First-principles data

Measurements on InSe (layered, R3m) find an electron affinity of 4.45 eV (few layers).
Q: What does r2SCAN+D3(BJ) give for a nanosheet of InSe in No. 160 (number of layers: 3)?
A: The electron affinity χ is 4.5 eV.

Q: What does DFT-LDA give for a nanosheet of hexagonal GaS (number of layers: 2)?
A: The electron affinity χ is 4.2 eV.

Task: estimate the DFT (PBEsol) result for the (110) PbSnO3 surface in No. 63 (thickness t = 6.2 Å).
Answer: electron affinity χ 3.9 eV

Experimentally, SnSe (orthorhombic (GeS-type, Pnma)) has an electron affinity of 4.03 eV ((100) face, photoemission plus optical absorption).
Q: What does hybrid DFT (HSE06) give for a nanosheet of α-SnSe (number of layers: 3)?
A: The electron affinity χ is 3.5 eV.

Q: What does DFT (PBEsol) give for the (100) Ga3PAs2 surface in No. 44 (thickness t = 7.9 Å)?
A: The electron affinity χ is 4.1 eV.

Q: What does DFT-LDA give for the (010) NbVO5 surface in No. 8 (thickness t = 3.7 Å)?
A: The electron affinity χ is 4.9 eV.

Task: estimate the DFT (PBEsol) result for the (110) surface of C in Fd-3m (3.8 Å film, hydrogen-capped).
Answer: electron affinity χ 1.1 eV

Q: What does DFT (r2SCAN) give for the (010) ordered Sn0.5Ge0.5N surface in No. 46 (thickness t = 3.8 Å)?
A: The electron affinity χ is 4.0 eV.

Q: What does LAK give for the (100) MgSiO3 surface in No. 12 (thickness t = 12.6 Å)?
A: The electron affinity χ is 2.8 eV.

Task: estimate the r2SCAN+rVV10 result for the (11-20) ordered Hg0.8Cd0.2Se0.2Te0.8 surface in No. 160 (thickness t = 9.1 Å).
Answer: electron affinity χ 4.2 eV

Experimentally, BN (cubic, F-43m) has an electron affinity of -0.3 eV.
Q: What does DFT (PBEsol) give for the (11-20) surface of w-BN in P63mc (6.4 Å film)?
A: The electron affinity χ is 3.0 eV.

Task: estimate the hybrid DFT (HSE06) result for a sheet of WMoSe4 in Pmmn (2 layers).
Answer: electron affinity χ 3.7 eV

Q: What does DFT (PBEsol) give for the (11-20) ordered In0.5Ga0.5As0.5Sb0.5 surface in No. 156 (thickness t = 4.3 Å)?
A: The electron affinity χ is 3.8 eV.

Q: What does DFT (r2SCAN) give for the (10-10) PbZnSSe surface in No. 186 (thickness t = 10.2 Å)?
A: The electron affinity χ is 4.0 eV.

In experiments on Si3N4 (amorphous), the electron affinity is 2.1 eV.
Task: estimate the DFT (r2SCAN) result for the (0001) β-Si3N4 surface (thickness t = 7.3 Å).
Answer: electron affinity χ 3.7 eV

Q: What does PW91 give for the (010) GaAl2P3 surface in No. 44 (thickness t = 11.6 Å)?
A: The electron affinity χ is 4.3 eV.

Q: What does DFT (PBE) give for the (100) ordered Hf0.5Zr0.5O2 surface in No. 59 (thickness t = 5.4 Å)?
A: The electron affinity χ is 2.3 eV.

Q: What does DFT-LDA give for the (11-20) ordered CdS0.5Te0.5 surface in No. 160 (thickness t = 8.9 Å)?
A: The electron affinity χ is 4.3 eV.

Task: estimate the RPBE+D3(BJ) result for a nanosheet of InS in No. 194 (1-layer-thick film).
Answer: electron affinity χ 4.5 eV

Q: What does DFT (PBEsol) give for the (010) Sn2SiGe3 surface in No. 8 (8.4 Å film with H-terminated surfaces)?
A: The electron affinity χ is 3.5 eV.

Q: What does DFT (PBEsol) give for the (11-20) surface of Al5PAs3Sb in R3m (6.1 Å film)?
A: The electron affinity χ is 5.1 eV.

Task: estimate the hybrid DFT (HSE06) result for the (11-20) Cd2AsBr surface in No. 156 (thickness t = 9.0 Å).
Answer: electron affinity χ 4.0 eV

Q: What does AM05 give for the (11-20) surface of NaBiTe2 in R-3m (4.5 Å film)?
A: The electron affinity χ is 3.2 eV.

Task: estimate the PBEsol+D3 result for the (100) Al3PSb2 surface in No. 44 (thickness t = 10.5 Å).
Answer: electron affinity χ 4.5 eV